Simulation summary

- Y$_2$CSe in R3m: HSE06 calculated E$_g$^dir 1.09 eV, calculated band gap with SOC 0.89 eV
- Ta$_3$Se$_2$ in Aem2: HSE06 calculated E$_g$^dir 0.24 eV, calculated band gap with SOC 0.00 eV
- C14H10BrNO2 in P-1: HSE06 calculated E$_g$^dir 4.76 eV, calculated band gap with SOC 4.54 eV
- VP$_2$O$_7$ in P2$_1$: GW (G0W0 from r2SCAN) calculated E$_g$^dir 2.04 eV, calculated band gap with SOC 2.04 eV, absolute energy difference between the majority- and minority-spin VBMs 1.99 eV, energy separation between the spin-up and spin-down conduction band minima 0.72 eV, spectral weight of the quasiparticle peak at the VBM 0.67, quasiparticle renormalization factor Z at the CBM 0.67
- Li$_2$USn$_3$Se$_6$ in C2/m: r2SCAN+rVV10 calculated E$_g$^dir 0.64 eV, calculated band gap with SOC 0.47 eV
- CsRbVS$_3$ in C2/m: HSE06 calculated E$_g$^dir 2.15 eV, calculated band gap with SOC 2.02 eV
- Li2MnSiSe4 in Pmn21: HSE06 calculated E$_g$^dir 3.33 eV
- BaAg2RuCl8 in P-1: HSE06 calculated E$_g$^dir 0.91 eV
- SrPtBr4 in I-4m2: HSE06 calculated E$_g$^dir 2.69 eV, calculated band gap with SOC 2.49 eV, calculated SOC-corrected minimum direct gap 2.59 eV
- CsNaHgCl4 in P21/m: r2SCAN+rVV10 calculated E$_g$^dir 3.31 eV, calculated band gap with SOC 3.27 eV
- EuAg$_2$SiS$_4$ in I222: r2SCAN calculated E$_g$^dir 0.74 eV
- double perovskite Sr$_2$HoRuO$_6$: HSE06 (remark: 4f levels left out) calculated E$_g$^dir 2.53 eV
- ZnNiP$_2$O$_7$ in P$\bar{1}$: HSE06 calculated E$_g$^dir 5.56 eV
- Mg$_2$HgZnSe$_4$ in I$\bar{4}$2m: GW (G0W0 from r2SCAN) calculated E$_g$^dir 2.55 eV, spectral weight of the quasiparticle peak at the VBM 0.77, quasiparticle renormalization factor Z at the CBM 0.80, calculated band gap with SOC 2.44 eV, calculated SOC-corrected minimum direct gap 2.44 eV
- KGaBr$_4$ (potassium tetrabromogallate) in R3c: HSE06 calculated E$_g$^dir 4.91 eV, calculated band gap with SOC 4.76 eV, calculated SOC-corrected minimum direct gap 4.76 eV
- NaBiTe2 in R-3m: HSE06 calculated E$_g$^dir 1.85 eV, calculated band gap with SOC 0.76 eV, calculated SOC-corrected minimum direct gap 0.85 eV
- C$_{11}$H$_{12}$N$_2$O$_3$S in P$\bar{1}$: r2SCAN+rVV10 calculated E$_g$^dir 3.11 eV
- Li$_6$O(AsO$_4$)Br in F$\bar{4}$3m: HSE06 calculated E$_g$^dir 5.65 eV, calculated band gap with SOC 5.59 eV
- Tl3UI2F6 in #12: HSE06 calculated E$_g$^dir 1.78 eV
- C18H24CuN2O12 in P-1: HSE06 calculated E$_g$^dir 3.11 eV
- Li$_3$Co(CO$_3$)(PO$_4$) in P2$_1$/m: HSE06 calculated E$_g$^dir 4.90 eV
- MgMoO$_4$ (magnesium molybdate) in Cmcm: HSE06 calculated E$_g$^dir 5.48 eV, calculated band gap with SOC 5.43 eV [experiment: MgMoO4 (C2/m): optical gap = 4.97 eV (the energy at which the edge's Urbach tails converge, from 100 to 500 K, by optical absorption, on a single crystal)]
- KCaAlH6 in P312: HSE06 calculated E$_g$^dir 3.56 eV, calculated band gap with SOC 3.51 eV
- Ba2Al3O6F in P-1: HSE06 calculated E$_g$^dir 6.15 eV, calculated band gap with SOC 6.05 eV